Computed values

r²SCAN gives the Nb-Ti-Mo compound NbTiMo4 [Cmm2] an atomic volume of 16.0 Å3/atom.

r²SCAN gives InGa3Sb2As2 [P3m1] a D_calc of 5.465 g/cm^3, a mean nearest-neighbor separation of 2.565 Å, a cell length a of 4.241 Å, a unit-cell edge length c of 13.99 Å and a Sb-site bond length averaged over the 4 nearest neighbours of 2.631 Å.

PBEsol predicts that Ga2SeS [R3m] (remark: without LO-TO splitting) has a highest optical phonon frequency at Γ of 223 cm^-1. In experiments on GaSe0.5S0.5 (alloy, layered hexagonal, P63/mmc), the highest zone-centre phonon is 340 cm⁻¹ (Raman spectroscopy).

GW (G₀W₀@r2SCAN) predicts that HgZnTe2 (mercury zinc telluride) [P-4m2] (-3% biaxial strain in the (001) plane) has a computed lowest direct bandgap of 0.791 eV.

vdW-DF-cx gives Na2Se (sodium selenide) [P-3m1] a lowest zone-center optical phonon frequency (negative if imaginary) of 70.96 cm^-1.

PET-OMat-S (machine-learned potential) predicts that BaPtTe [I41md] has a bulk modulus of 56 GPa.

r2SCAN+rVV10 gives As4Te4SeS [P2/m] an atomic volume of 26.1 Å3/atom.

MACE-MPA-0 (machine-learned potential) predicts that Sr2NbO4 (strontium niobium oxide) [I4/mmm] has an atomic volume of 15.0 Å3/atom.

r²SCAN gives the Ta-Ni compound TaNi [P4/mmm] (on the lattice of TaPt) a magnetic moment of 0.15 μB/atom.

r²SCAN gives NbAs (niobium arsenide) [I41md] (+2% biaxial strain in the (110) plane) a lowest zone-center optical phonon frequency (negative if imaginary) of 141.7 cm^-1.

PBEsol gives Hf2P2TeSe [Imm2] a lowest zone-center optical phonon frequency (negative if imaginary) of 101.8 cm^-1.

LDA gives the Ag-Au-Sn compound AgAuSn [F-43m] a formation energy per atom of -0.08 eV per atom.

PBEsol gives Hg2Cd2S3Te [R3m] a shear modulus (VRH average) of 14.63 GPa, a VRH Young's modulus of 40.26 GPa, a second-order elastic constant C11 of 78.65 GPa, a second-order elastic constant C12 of 43.94 GPa, a second-order elastic constant C13 of 38.35 GPa and a second-order elastic constant C33 of 86.62 GPa.

rMS-RPBEl predicts that CaCuNiP2 [I-4m2] has an atomic volume of 14.9 Å3/atom.

HSE06 predicts that AlB2-type HfB2 [P6/mmm] has an average DOS within approximately ±0.4 eV of the Fermi level of 0.084 states/eV per atom.

HSE06+BSE predicts that ZrTiHf2O8 (zirconium titanium hafnium oxide) [C222] (on the lattice of ZrTiGe2O8) has a binding energy of the first direct exciton of 0.703 eV and a refractive index at λ = 589 nm from the Bethe–Salpeter equation of 2.123.